## demicheleite-(Br) (bismuth thiobromide)
BEEF-vdW results
E_f: -0.6 eV atom⁻¹
measured: formation enthalpy -168 kJ/mol (give or take 0.02, at 298 K, from decomposition pressures)

## barium boride (Pm-3m)
r²SCAN0 results
lattice constant a: 4.257 Å
measured: a = 4.262 Å

## Ta2NiS5 (Cmcm)
optB86b-vdW results
E_f: -1.0 eV atom⁻¹

## CeCu2Si2 (I4/mmm)
optB86b-vdW results
c33: 194 GPa
c44: 92.1 GPa
c66: 68.6 GPa

## PdCrO2 (R-3m)
r²SCAN, Reuss's bound, as under hydrostatic pressure results
bulk elastic modulus: 179 GPa

## OsSe2 (Pa-3)
r²SCAN-L results
lattice constant a: 6.015 Å
measured: a = 5.93 Å (C2 (pyrite type))

## barium nickel tantalate (P-3m1)
HSE06 results
atomic volume: 14 Å3/atom
measured: volume 13.53 Å³/atom (diffraction)

## wurtzite magnesium telluride, based on the r²SCAN-rVV10 crystal structure
r²SCAN0 results
calculated direct band gap: 4.42 eV
measured: band gap 3.49 eV (β, wurtzite, direct)

## scheelite-type PbWO4 (I41/a)
r²SCAN results
ε(0): 23
measured: static permittivity 21.4 (ceramic, microwave frequency)

## scheelite-type BaMoO4 (I41/a)
r²SCAN results
lattice constant a: 5.618 Å
c lattice constant: 12.759 Å
measured: a = 5.56 Å (powder XRD)

## Cs2ZnGe3Se8 (P212121)
vdW-DF3-opt2 results
atomic volume: 30 Å3/atom
measured: volume 30.14 Å³/atom (293 K, diffraction)

## NaClO3 (P213)
BLYP results
bulk elastic modulus: 22 GPa
measured: bulk modulus 25.6 GPa (single crystal, 298 K, from single-crystal elastic constants)

## zircon-type lutetium vanadate
r²SCAN results
remark: the highest of several in any direction
zone-center LO phonon frequency: 972 1/cm

## SrGeO3 (Pm-3m)
r²SCAN+D3 results
shear modulus of a randomly oriented polycrystal: 140 GPa
polycrystalline Young's modulus E: 341 GPa
aggregate Poisson's ratio: 0.213
c11: 343 GPa
c12: 126 GPa
c13: 126 GPa

## RbSb (P212121)
vdW-DF-cx results
E_f: -0.4 eV atom⁻¹
measured: formation enthalpy -100 kJ/mol (298.15 K, National Bureau of Standards selected value)

## CuAl2-type Zr2Ni
r²SCAN+rVV10 results
c33: 165 GPa
c44: 25.4 GPa
c66: 5.0 GPa
measured: C33 144.8 GPa (single crystal, 293 K), C44 23.99 GPa (single crystal, 293 K), C66 9.66 GPa (single crystal, 293 K)